We ran r2SCAN+rVV10 on Tl₂ScPuSe₄ in P2/m and found that its centre of gravity of the occupied Pu 5f states with respect to the top of the valence band is -0.63 eV, its occupation n_4p per Se atom is 4.6 and its centre of gravity of the occupied Se 4p states with respect to the top of the valence band is -2.70 eV.

When Ta₅W₄Ir in P4/mmm is calculated with r²SCAN, the resistivity–mean free path product along the worst axis is 17.4 ×10⁻¹⁶ Ω m².

When Y5Mn2C7 in Cmmm is calculated with r²SCAN, the occupation n_4d per Y atom is 2.0, the occupied Y 4d band center relative to the Fermi level is -3.10 eV, the occupation n_3d per Mn atom is 5.5, the occupied Mn 3d band center relative to the Fermi level is -2.65 eV, the occupation n_2p per C atom is 3.3 and the occupied C 2p band center relative to the Fermi level is -3.34 eV.

We ran r2SCAN+rVV10 on C₅H₂F₂N₂O₃ in P2₁/c and found that its atomic volume is 10.5 Å³ per atom. In the lab, it shows a volume of 11.48 Å³/atom (295 K, diffraction).

When BaPdBi in P6₃/mmc is calculated with r2SCAN+rVV10, the shear modulus G is 17.8 GPa, the E-modulus is 47.9 GPa, the Poisson's ratio is 0.34, the crystal density is 8.03 g/cm³, the B is 48.0 GPa and the elastic anisotropy (universal index) is 0.90.

When Sc₂PdGa₂ in C2/m is calculated with r²SCAN, the atomic volume is 18.6 Å³ per atom.

We ran HSE on GaGeBr₅ in Cc and found that its calculated smallest direct band-gap energy Eg,dir is 3.20 eV and its calculated energy gap including spin-orbit interaction is 3.15 eV.

When BaOs₄Sb₁₂ skutterudite is calculated with r²SCAN, the shear modulus G is 58.1 GPa, the E-modulus is 147 GPa, the Poisson's ratio is 0.27, the crystal density is 9.43 g/cm³, the B is 107 GPa and the elastic anisotropy (universal index) is 0.31.